Computed values

NbSiC₂ (R3m, No. 160) | LAK | near-Fermi-level density of states (DOS, window half-width ≈ 0.2 eV): 0.435 states/eV per atom | ⟨vF⟩: 3.419 10⁵ m/s
BAl₂As₃ (P3m1, No. 156) | HSE06@PBE | calculated minimum direct band gap: 1.152 eV
B1 scandium monosulphide | DFT-r2SCAN | near-Fermi-level density of states (DOS, window half-width ≈ 0.2 eV): 0.516 states/eV per atom | ⟨vF⟩: 7.482 10⁵ m/s | Hill shear modulus: 59.13 GPa | modulus of elasticity (Hill average): 149.8 GPa | elastic tensor component C11: 254.1 GPa | elastic tensor component C12: 33.52 GPa
delafossite copper aluminum dioxide (R3̄m, No. 166) | HSEsol | calculated minimum direct band gap: 3.925 eV
Mg₂BaSb₂ (P3̄m1, No. 164), under 3 GPa pressure | LDA (VWN) | hole conductivity effective mass (directional harmonic mean): 0.228 m_e
Rb2NiF6 (Fm-3m) | MACE-MPA-0 (machine-learned potential) | cell volume per atom: 18.3 Å³ per atom [expt.: volume = 16.83 Å³/atom (diffraction)]
half-Heusler PdTiGe | optB88-vdW | hole conductivity effective mass (directional harmonic mean): 0.876 m_e | Hill shear modulus: 46.57 GPa | modulus of elasticity (Hill average): 124.9 GPa | elastic tensor component C11: 167.3 GPa | elastic tensor component C12: 112.6 GPa
MgZnO2 (P-6m2), -2% uniaxial strain along [1-100] | PET-OMat-S (machine-learned potential) | energy relative to the unstrained structure: 1.389 meV per atom | uniaxial stress (tension positive): -1.891 GPa
hexagonal dilithium peroxide, under 4.5 GPa pressure | BLYP+D3(BJ) | calculated VBM–CBM gap: 1.92 eV [expt.: LiO (P63/mmc) at ambient pressure: optical gap = 3.0 eV (powder, 295 K, UV/Vis diffuse reflectance)]
alpha-hafnium metal | PET-OMAD-S (machine-learned potential) | lowest zone-center optical phonon frequency (negative if imaginary): 76.17 cm⁻¹
hexagonal trilithium phosphide (P6₃/mmc, No. 194), biaxial ε∥ = -1%, (0001) plane | DFT-PBEsol (remark: without LO-TO splitting) | ω_max(Γ): 501 cm⁻¹
ZnBeS₂ (P4̄m2, No. 115), uniaxial [100] strain of -3.6%, laterally clamped | DFT-r2SCAN | hole conductivity effective mass (directional harmonic mean): 0.457 m_e
cubic antiperovskite AlLa₃N, in the La₃InN lattice | DFT-r2SCAN | near-Fermi-level density of states (DOS, window half-width ≈ 0.2 eV): 0.441 states/eV per atom
Mo₂Ti (I4/mmm, No. 139) | DFT-r2SCAN | near-Fermi-level density of states (DOS, window half-width ≈ 0.2 eV): 0.755 states/eV per atom | ⟨vF⟩: 4.941 10⁵ m/s | Hill shear modulus: 90.19 GPa | modulus of elasticity (Hill average): 235.6 GPa | elastic tensor component C11: 405.1 GPa | elastic tensor component C12: 96.87 GPa
cadmium(II) telluride, biaxial ε∥ = -1.2%, (001) plane | DFT-PBE | cell volume per atom: 36.2 Å³ per atom [expt.: unstrained CdTe (F-43m): volume = 34.01 Å³/atom (diffraction)]
ZrNb₂CN₂ (P3m1, No. 156) | DFT-r2SCAN | c-axis resistivity scaling figure of merit (ρ0λ): 7.907 10⁻¹⁶ Ω m²
In₂Li₃ (R3̄m, No. 166) | DFT-PBEsol | cell volume per atom: 18.4 Å³ per atom [expt.: volume = 19.18 Å³/atom (diffraction)]
barium lead oxide (R3m, No. 160) | PET-OMat-S (machine-learned potential) | cell volume per atom: 16.5 Å³ per atom [expt.: BaPbO3 (C2/m): volume = 15.47 Å³/atom (diffraction)]
K3Li (Fm-3m) | DFT-PBEsol (remark: doubtful) | average nearest-neighbour interatomic distance: 4.168 Å | a: 9.627 Å | average distance between K and its 8 nearest neighbours: 4.168 Å | average distance between Li and its 8 nearest neighbours: 4.168 Å
BN (Fmm2), at 1 GPa | GW (G₀W₀@PBE) | calculated VBM–CBM gap: 4.76 eV [expt.: BN (hexagonal, P63/mmc) at ambient pressure: band gap = 5.8 eV (direct)]
AuSrSb (P6₃/mmc, No. 194) | PET-OMAD-S (machine-learned potential) | bulk modulus K: 53 GPa
PbCaTe₂ (P4/mmm, No. 123) | HSEsol | calculated VBM–CBM gap: 1.37 eV
yttrium thiophosphate (I4̄, No. 82), in the InPS₄ lattice | DFT-r2SCAN | calculated VBM–CBM gap: 2.50 eV
Nb₂VC (P6₃/mmc, No. 194) | DFT-PBEsol (remark: not the ground state) | calculated VBM–CBM gap: 0.00 eV
cubic perovskite CsCaBr3 (Pm-3m) | DFT-r2SCAN | mass density: 3.672 g cm⁻³ | average nearest-neighbour interatomic distance: 3.094 Å | a: 5.714 Å | mean distance between the bromine site and the 2 closest atoms: 2.857 Å [expt.: a = 5.69 Å; CsCaBr3 (Pm-3m): density = 3.72 g/cm³ (Eu2+-doped)]
Rh₂SrP₂ (I4/mmm, No. 139) | DFT-PBEsol | bulk modulus K: 96 GPa
chalcopyrite silver indium disulfide (I4̄2d, No. 122) | DFT-r2SCAN | cell volume per atom: 24.6 Å³ per atom [expt.: volume = 24.16 Å³/atom (diffraction)]
gallium mononitride, under 3 GPa pressure | HSE06@PBE | calculated VBM–CBM gap: 3.32 eV [expt.: GaN (hexagonal, P63mc) at ambient pressure: band gap = 3.4 eV]
In₂GaP₃ (I4̄m2, No. 119) | PW91 | calculated VBM–CBM gap: 0.85 eV
AlB₂As₃ (I4̄m2, No. 119) | DFT-PBE | elastic tensor component C33: 202.1 GPa | elastic tensor component C44: 84.06 GPa | Hill-averaged Poisson ratio: 0.196 | calculated Vickers hardness (empirical relation): 11.39 GPa | polycrystalline longitudinal elastic wave velocity vl: 6.687 km s⁻¹ | polycrystalline transverse sound velocity: 4.113 km s⁻¹
titanium dicarbide (P6/mmm, No. 191) | PET-OMat-S (machine-learned potential) (remark: doubtful: it relaxed to a cell whose proportions differ from the given one's by over 8%) | formation energy per atom: 0.50 eV/atom
RuNbSi (F4̄3m, No. 216) | PET-OMAD-S (machine-learned potential) | Hill shear modulus: 37.05 GPa | modulus of elasticity (Hill average): 104.3 GPa | elastic tensor component C11: 231.4 GPa | elastic tensor component C12: 166.9 GPa | elastic tensor component C44: 40.67 GPa | Hill-averaged Poisson ratio: 0.408